1. LiMn4O8 (R-3m): DFT-LDA largest single-site spin moment (m_max) 2.529 μB
2. cubic BaZrO3 (Pm-3m), -2.4% uniaxial strain along [110]: vdW-DF-cx volume per atom 14.6 Å3/atom [lab value: unstrained BaZrO3 (Pm-3m): volume 14.73 Å³/atom (diffraction)]
3. W3AlC2 (P6_3/mmc): PET-OMat-S (machine-learned potential) K_0 231 GPa
4. B1 ZnO, +3% biaxial strain in the (001) plane: GGA-PBE frequency of the lowest Γ-point optical mode (negative values denote imaginary frequencies) 86.16 cm^-1, orientationally averaged electronic relative permittivity ε_r,∞ 5.633 [lab value: unstrained ZnO (P63mc): electronic permittivity 3.7]
5. TlNiO3 (R3c): PET-OMat-S (machine-learned potential) volume per atom 11.5 Å3/atom [lab value: TlNiO3 (P21/c): volume 10.66 Å³/atom (diffraction)]
6. cubic SrHfO3 (Pm-3m): GW (G0W0@LDA) theoretical lowest direct bandgap 6.164 eV [lab value: SrHfO3 (Pnma): band gap 6.1 eV (film, spectroscopic ellipsometry)]
7. Cr4S3OBr4, two-dimensional structure, +2% biaxial strain in its plane: r²SCAN magnetic moment 1.00 μB/atom
8. Ba2ZrTiO6 (Amm2), -1% biaxial strain in the (100) plane: GGA-PBE lattice parameter along the a axis 8.197 Å, b lattice parameter 5.858 Å, c-axis length 5.905 Å, calculated density 5.970 g/cm3, avg. NN distance r_NN 2.133 Å, minimum first-shell coordination distance d_min of Ba 2.826 Å
9. Cr3Se4 (C2/m), no spin: GGA-PBEsol theoretical bandgap 0.00 eV
10. TlInS2-II (R-3m), +6.75% shear strain between [0001] and [11-20]: MACE-MPA-0 (machine-learned potential) (remark: without LO-TO splitting) highest phonon wavenumber at q = 0 (without LO–TO splitting) 256 cm^-1
11. ordered W0.25Mo0.75Te2 (Imm2): PET-OMAD-S (machine-learned potential) (remark: doubtful: it includes the strain energy of another functional's geometry) E_f -0.20 eV per atom
12. ilmenite-type MnTiO3: RPBE magnetic moment 0.00 μB/atom
13. W2MoCrN4 (P-3m1): MACE-MPA-0 (machine-learned potential) (remark: without LO-TO splitting) highest phonon wavenumber at q = 0 (without LO–TO splitting) 622 cm^-1
14. La4PO4Cl (C2/m): SevenNet-0 (machine-learned potential) frequency of the lowest Γ-point optical mode (negative values denote imaginary frequencies) 39.05 cm^-1
15. CaHfAsBr (Pmm2), on the lattice of CaTiAsBr: GGA-PBEsol DOS within ~0.2 eV of E_F 0.605 states/eV per atom, mean Fermi speed 5.459 10⁵ m/s
16. fluorite-type AuAl2, at 5 GPa: GGA-PBE DOS within ~0.2 eV of E_F 0.296 states/eV per atom, mean Fermi speed 10.95 10⁵ m/s
17. PtRu2Ni (P-6m2): GGA-PBE E_f 0.15 eV per atom
18. LuSc2CoSi3 (C2/m): GGA-PBE largest single-site spin moment (m_max) 0.000 μB
19. HfPtSe4 (P2/m), -1.5% biaxial strain in the (100) plane: rev-vdW-DF2 volume per atom 23.3 Å3/atom
20. TaSi5C6 (P3m1): GGA-PBE theoretical bandgap 0.00 eV
21. ordered W0.5Mo0.5Se2 (P-3m1): PBE+D3(BJ) theoretical bandgap 0.75 eV [lab value: W0.5Mo0.5Se2 (monolayer, P63/mmc): optical gap 1.65 eV (monolayer, 12 K, photoluminescence)]
22. ScBiMn2O6 (R3), +3.6% uniaxial strain along [0001], other dimensions held: MACE-MPA-0 (machine-learned potential) strain energy 8.589 meV/atom, uniaxial stress σ (positive in tension) 5.788 GPa
23. TiSnF8, two-dimensional structure, -2% biaxial strain in its plane: GGA-PBEsol ionization energy 10.39 eV
24. In2Te3, sheet, on the lattice of Sb2Te3: HSE theoretical bandgap 1.40 eV
25. Co2NCl (P3m1): GGA-PBEsol calculated density 5.619 g/cm3, avg. NN distance r_NN 1.915 Å, lattice parameter along the a axis 3.123 Å, average Cl-site bond length (4 nearest neighbors) 2.317 Å
26. Ni3Sn2Bi2 (C2/m), -3% biaxial strain in the (010) plane: GGA-PBEsol volume per atom 18.3 Å3/atom
27. Cs4HfGeCl12 (R-3m): PET-OMat-S (machine-learned potential) G_Hill 4.36 GPa, modulus of elasticity (Hill average) 11.24 GPa, elastic stiffness constant C11 14.75 GPa, elastic stiffness constant C12 5.87 GPa, elastic stiffness constant C13 5.54 GPa, elastic stiffness constant C33 16.17 GPa
28. Li8SnO6 (P6_3cm): DFT-LDA electron effective mass 0.61 m_e
29. SiNb2N3 (P-3m1): MACE-MPA-0 (machine-learned potential) volume per atom 10.1 Å3/atom
30. γ-TiH (P4_2/mmc), at 2.5 GPa: PET-OMat-S (machine-learned potential) volume per atom 9.8 Å3/atom
31. Mg3NiSi4O12 (C2): PBE+U E_f -3.04 eV per atom
32. BaPb (Cmcm): GGA-PBEsol volume per atom 40.2 Å3/atom